Computed values

1. NaNiZrF7 [Cmcm]: PBE+U unit-cell parameter a 6.559 Å, unit cell dimension b 10.84 Å, unit-cell parameter c 7.979 Å
2. TaTe4 (tantalum tetratelluride) [P4/mcc]: r2SCAN meta-GGA unit-cell parameter a 6.615 Å, unit-cell parameter c 6.922 Å, calculated density 7.582 g/cc, mean NN distance 2.892 Å [measured: a = 6.515, c = 6.811 Å (X-ray diffraction)]
3. R-phase bismuth ferrite, -1.5% (0001) biaxial strain: DFT (PBE) (remark: not the ground state) unit-cell parameter a 5.487 Å, unit-cell parameter c 14.00 Å, calculated density 8.542 g/cc, mean NN distance 2.048 Å, min. Bi–1NN distance 2.363 Å, distance from Bi to its farthest first-shell neighbor 2.457 Å [measured: unstrained BiFeO3 (R3c): density 8.37 g/cm³; unstrained BiFeO3 (rhombohedral R3c): a = 5.58, c = 13.874 Å (powder, XRD Rietveld)]
4. MgZn2-type ScFe2: DFT (PBEsol) unit-cell parameter a 4.839 Å, unit-cell parameter c 7.941 Å, calculated density 6.462 g/cc, mean NN distance 2.550 Å, min. Sc–1NN distance 2.838 Å, distance from Sc to its farthest first-shell neighbor 2.972 Å [measured: a = 4.953, c = 8.093 Å (C14 MgZn2 type, polycrystal, X-ray diffraction)]